Simulation summary

formula	space group	case	functional	remark	calculated energy gap [eV]	experiment
tetragonal SrC2	I4/mmm	(110) surface, 11.6 Å film	HSE06@PBE	-	3.0	-
wurtzite ZnS	P63mc	(10-10) surface, 9.8 Å film	HSE06@PBE	-	3.5	bulk ZnS (2H, P63mc): band gap = 3.91 eV (2 K, gap at Gamma)
ScAlO3	R-3	(11-20) surface, 7.5 Å film	r2SCAN	-	3.9	-
tetragonal lithium indium oxide (100)	-	t_film = 6.5 Å	HSE06@PBE	-	3.2	bulk LiInO2 (tetragonal, I41/amd): band gap = 4.0 eV (powder, UV-vis diffuse reflectance)
ordered Mg0.8Zn0.2O	-	(100) film, approx. thickness: 9 Å, orientation: {211} (parent cubic basis)	HSE06	-	1.2	-
wurtzite AlSb	P63mc	(11-20) surface, 13.0 Å film	HSE06@PBE	-	1.6	bulk AlSb (phase not stated): band gap = 1.6 eV (indirect, conduction minimum at X)
Bi2Te3	R-3m	sheet, 3 layers	PBE+D3(BJ)	-	0.5	Bi2Te3 (rhombohedral tetradymite, R-3m): band gap = 0.14 eV (film, 10 layers, 300 K, ARPES)
Cu6GaSn	#187	-	PBEsol	-	0.0	-
ordered CuGaSe1.5S0.5	#139	-	PBEsol	-	0.0	CuGaSe1.5S0.5 (alloy, I-42d): band gap = 1.87 eV (experimental value quoted from Samanta)
MoCoNiSi6	I4mm	(100) surface, 3.6 Å film	PBE	-	0.0	-
titanium monosilicide (100)	#65	t_film = 10.8 Å	PBE	-	0.0	bulk TiSi (Pnma): band gap = 0 eV (metallic, no gap)
PdCo2 (10-10)	#194	t_film = 10.9 Å	PBE	-	0.0	-
Al2InB3Sb5As	#1	-	HSE06	-	0.5	-
YCo2Au2As2	#6	-	r2SCAN	-	0.0	-
YScN2 (110)	#123	t_film = 11.8 Å	HSE03	-	0.9	-
Cs4NCl	#215	-	PBE0	-	0.5	-
ordered Si0.5Ge0.5	#12	-	PBE	-	0.6	Si0.5Ge0.5 (alloy, amorphous): optical gap = 1.45 eV (film, hydrogenated a-Si,Ge:H, about 50 at.% Ge, glow discharge, Tauc plot)
tantalum pentoxide (010)	#59	t_film = 6.5 Å	PBEsol	-	2.0	Ta2O5 (phase not stated): band gap = 4.0 eV (n-type)
ordered W0.5Mo0.5O3	#26	sheet, 2-layer	rVV10	-	0.8	-
1T-HfS2	P-3m1	sheet, 3 layers	optB88-vdW	doubtful: the cell isn't fully relaxed	1.3	bulk HfS2 (1T, CdI2-type, P-3m1): band gap = 1.99 eV (300 K, optical absorption)
YTaCl8	#3	-	HSE06@PBE	-	3.5	-
PdF2-type magnesium fluoride (001)	-	t_film = 7.4 Å	r2SCAN	-	6.5	bulk MgF2 (P42/mnm): band gap = 12.2 eV
CdTe	-	(10-10) film, about 12 Å thick	PBE0@PBE	-	2.5	-
VB2	Cmmm	-	WC	-	0.0	VB2 (P6/mmm): band gap = 0 eV (a metal, no gap)